NbIr3 (#221), under uniaxial strain of +1% in the [111] direction
functional: hybrid DFT (HSE06)
density of states within about 0.2 eV of the Fermi energy: 0.239 states/eV per atom
mean magnitude of the group velocity on the Fermi surface: 8.158 10⁵ m/s
strain-induced change in total energy: 3.017 meV atom⁻¹
uniaxial stress σ (positive in tension): 6.551 GPa

MgCuPd2 (P4/mmm), on the lattice of MgPtPd2
functional: rSCAN
calculated bandgap: 0.00 eV

Sc2CoIn (#123), biaxial ε_∥ = -1.5%, (100) plane
functional: hybrid DFT (HSE06)
volume: 19.2 Å³ per atom

CaHg3F8 (#221)
functional: PET-MAD-S 1.6 (machine-learned potential)
speed of sound (shear waves, polycrystal): 1.799 km/s
θ_D^el: 250.5 K

LiLuPdSn (#216)
functional: DFT (LDA)
volume: 17.1 Å³ per atom

Ti2TaWN4 (#139)
functional: MACE-MPA-0 (machine-learned potential)
volume: 10.0 Å³ per atom

Re3Si (#223)
functional: hybrid DFT (HSE06)
heat of formation: 0.22 eV per atom
lab value: Re3Si (phase not stated): formation enthalpy = -12.6 kcal/mol (298 K)

WNi2Ag (#123)
functional: DFT (LDA)
density of states within about 0.2 eV of the Fermi energy: 0.552 states/eV per atom
mean magnitude of the group velocity on the Fermi surface: 4.559 10⁵ m/s

CsBrF6 (caesium hexafluorobromate) (#166), +2.25% (11-20) biaxial strain, out-of-plane dimension fixed
functional: DFT (LDA)
lowest zone-center optical phonon frequency (negative if imaginary): 32.25 cm-1

ScYN2 (P4/nmm)
functional: rSCAN
hole effective mass m_h* harmonically averaged over directions: 0.371 m0

GaGe2Sb (#122), at 1.5 GPa
functional: MACE-MPA-0 (machine-learned potential)
volume: 25.9 Å³ per atom

Zn2SnGeP4 (#82)
functional: r2SCAN+D3(BJ)
volume: 20.9 Å³ per atom

MnCo2Sn (Fm-3m)
functional: MN15-L
density of states within about 0.2 eV of the Fermi energy: 0.711 states/eV per atom
mean magnitude of the group velocity on the Fermi surface: 3.688 10⁵ m/s
spin polarization around the Fermi energy: -46.71 %
largest atomic spin magnetic moment: 3.798 μB
lab value: ordered moment = 3.6 μB (L2_1, for Mn)

InAlN2 (P3m1), +1.5% uniaxial strain along [0001], other dimensions held
functional: HSE06@PBE
calculated direct gap E_g,dir: 1.904 eV
lab value: Al0.5In0.5N (alloy, wurtzite, P63mc): optical gap = 2.56 eV (film, sputtered on sapphire, degenerate n-type 10^20-10^21 cm-3, Burstein-Moss shifted)

Hf2PbAs3 (P-4m2)
functional: MACE-MPA-0 (machine-learned potential)
highest phonon frequency at q = 0 for the cell used in the calculation: 222.9 cm-1

Tl2Ga2AlSb5 (#160)
functional: HSEsol
density of states within about 0.2 eV of the Fermi energy: 0.022 states/eV per atom

B2 CoFe (Pm-3m)
functional: DFT (PBEsol)
volume: 11.0 Å³ per atom
lab value: volume = 11.66 Å³/atom (diffraction)

Mg2Cd3S3Te2 (#160), under uniaxial strain of +0.8% in the [11-20] direction
functional: hybrid DFT (HSE06)
calculated bandgap: 1.02 eV

Ag2Al (#36)
functional: r2SCAN+rVV10
volume: 16.7 Å³ per atom

Ta4WNb (#123)
functional: DFT (r2SCAN)
density of states within about 0.2 eV of the Fermi energy: 1.106 states/eV per atom
direction-averaged Drude plasma frequency: 7.269 eV
basal-plane Drude plasma energy ħω_p: 7.987 eV
intraband plasma frequency ω_p (E ∥ c): 5.559 eV
ρ × λ (directional average): 5.646 10⁻¹⁶ Ω m²
in-plane ρ_0 × λ (⊥ c): 4.599 10⁻¹⁶ Ω m²

ScMnCuPt (#216)
functional: DFT (PBEsol)
bulk elastic modulus: 137 GPa

MgZn4O5 (#12)
functional: rigid-ion Morse (force field)
Hill-averaged shear modulus G_H: 110.9 GPa
Young's modulus (Voigt–Reuss–Hill average): 277.5 GPa
isotropic Poisson ratio (VRH): 0.251
longitudinal acoustic velocity (polycrystalline average): 7.087 km/s
speed of sound (shear waves, polycrystal): 4.086 km/s
θ_D^el: 645.9 K

VW (#227), biaxial ε_∥ = +0.75%, (111) plane
functional: PET-OMat-S (machine-learned potential)
strain-induced change in total energy: 1.249 meV atom⁻¹
mean in-plane normal stress in the tension-positive convention: 1.821 GPa

MgCd2HgS4 (#121)
functional: DFT (r2SCAN)
heat of formation: -0.88 eV per atom